Calculated properties

Formula, Space group, Case, experiment, Functional, Remark, Result
alpha-Hg₂MoO₄, -, +2.4% axial strain along [001] at fixed cross-section, -, r²SCAN+rVV10, -, avg. NN distance rNN 1.919 Å; shortest O–neighbor distance in the first coordination shell 1.748 Å; first-shell O bond distance (max.) 1.907 Å
cubic double perovskite La₂CoFeO₆, -, -, -, PBE, -, net spin moment 0.50 μB per atom
Ba3SnHf2O9, P4/mmm, -, -, PBEsol, -, conduction-band effective mass 0.44 m_e
InBi3Te3, R3m, +3% biaxial strain in the (0001) plane, -, GFN1-xTB (tight binding), -, mean atomic volume 31.0 Å3/atom
GaI, "C2/m, monoclinic", -, -, LDA, -, mean atomic volume 31.6 Å3/atom
LaFeO3, R-3c, spins alternating (0001) planes, "LaFeO3 (Pnma): ordered moment 4.65 μB (for Fe, 43 K, neutron powder diffraction)", PBEsol, -, highest spin magnetic moment among all atomic sites 3.653 Bohr magnetons
PbAl₂ZrO₆, "R32, rhombohedral", -, -, TPSS, -, mean atomic volume 10.5 Å3/atom
ordered HfS₀.₅Se₀.₇₅Te₀.₇₅, "P3m1, trigonal", -, -, rVV10, -, heat of formation -1.00 eV per atom
MnZrO₃, "R3̄, rhombohedral", "ε_[11̄00] = -0.8%, uniaxial", -, rigid-ion Morse (force field), -, mean atomic volume 12.7 Å3/atom
TiOCl, -, "two-dimensional structure, biaxial strain ε∥ = +2.4%", -, PBEsol, -, DOS within ~0.2 eV of EF 0.522 states/eV per atom; elastic strain energy 9.058 meV per atom; mean in-plane 2D stress (positive = tensile) 3.285 N/m
Li2SrNb2O7, Cmcm, "+1.5% biaxial strain in the (001) plane, other dimensions held", -, PBE, -, elastic strain energy 4.178 meV per atom; mean in-plane stress σ∥ (positive = tensile) 3.798 GPa
ZrS₂, "P2₁/c, monoclinic", -, -, HSE06@PBE, -, theoretical lowest direct bandgap 1.920 eV
h-BN, -, -, -, LDA, doubtful, direction-averaged hole mass mh (harmonic mean) 0.907 m_e
ordered Cd₀.₂Zn₀.₈O, "I4̄m2, tetragonal", -, -, PET-OMat-S (machine-learned potential), -, elastic tensor component C44 49.29 GPa; Poisson's ratio (Voigt–Reuss–Hill average) 0.366; polycrystalline P-wave velocity 5.408 km s⁻¹; polycrystalline shear wave velocity 2.489 km s⁻¹; elastic Debye temperature θD 353.2 K
ordered GaP₀.₅As₀.₂₅Sb₀.₂₅, "R3m, rhombohedral", -, -, HSE06, -, theoretical lowest direct bandgap 0.195 eV
GaAl3O6, R3, -2% uniaxial strain along [0001], -, PBE, -, ⟨ε⊥⟩ 0.398 %
fluorite CaF₂, -, -, band gap 11.8 eV, B3LYP, -, theoretical bandgap 9.77 eV
CdZn5O6, P3m1, -, -, PBEsol, -, elastic tensor component C33 216.0 GPa; elastic tensor component C44 26.62 GPa; Poisson's ratio (Voigt–Reuss–Hill average) 0.384; polycrystalline P-wave velocity 5.488 km s⁻¹; polycrystalline shear wave velocity 2.378 km s⁻¹; elastic Debye temperature θD 345.4 K
ordered AlSe₀.₅S₀.₅, -, "two-dimensional structure, biaxial strain ε∥ = +1%", -, PBEsol, -, avg. NN distance rNN 2.390 Å; z_max − z_min of the atomic positions 4.794 Å; shortest Se–neighbor distance in the first coordination shell 2.433 Å; first-shell Se bond distance (max.) 2.433 Å
TiHf₂NbO₈, "Cmm2, orthorhombic", -, -, vdW-DF2, -, theoretical bandgap 0.00 eV
In2GaAlO6, R3, +1.5% biaxial strain in the (10-10) plane, -, PBEsol, -, elastic strain energy 4.502 meV per atom; mean in-plane stress σ∥ (positive = tensile) 4.382 GPa
Rb6BiAs, P4/mmm, at 3 GPa, -, PBEsol, -, conduction-band effective mass 0.11 m_e
tungstenite (WS₂), "P6₃/mmc, hexagonal", -, -, LDA, -, conduction-band effective mass 0.52 m_e
rock-salt SiC, Fm-3m, -, SiC (phase not stated): formation enthalpy -65 kJ/mol (298 K), PBEsol, -, heat of formation 0.38 eV per atom
LaTiO2S, P4/mmm, at 2 GPa, -, PET-OMat-S (machine-learned potential), -, mean atomic volume 15.1 Å3/atom
Na₂O, "Pn3̄m, cubic", -, -, GW (G0W0 from PBE), -, theoretical bandgap 1.33 eV
ordered Sn₀.₅Ge₀.₅Se₂, "P4̄2₁m, tetragonal", -, -, r2SCAN, -, mean atomic volume 25.8 Å3/atom
ordered In₀.₅Ga₀.₅AlO₃, "R32, rhombohedral", "R32 site ordering, fraction of unlike pairs = 0%", -, PBE, doubtful: it includes the strain energy of another functional's geometry, energy per atom referenced to the R3 atomic arrangement 1.257 meV per atom
CuZr, "Pm3̄m, cubic", -, a = 3.262 Å (CsCl type); CuZr (amorphous): density 7.404 g/cm³, PBEsol, -, unit-cell parameter a 3.222 Å; crystal density 7.681 g/cc; avg. NN distance rNN 2.791 Å
La₂PbTiO₆, "R3̄, rhombohedral", -, -, PBE+U, -, conduction-band effective mass 2.52 m_e
Ba₂SnZrO₆, "P4/mmm, tetragonal", -, -, PBEsol, -, heat of formation -2.87 eV per atom
ZrWS₄, "P2/m, monoclinic", external pressure of 1 GPa, -, GFN1-xTB (tight binding), doubtful: it relaxed to a cell whose proportions differ from the given one's by over 8%, mean atomic volume 18.6 Å3/atom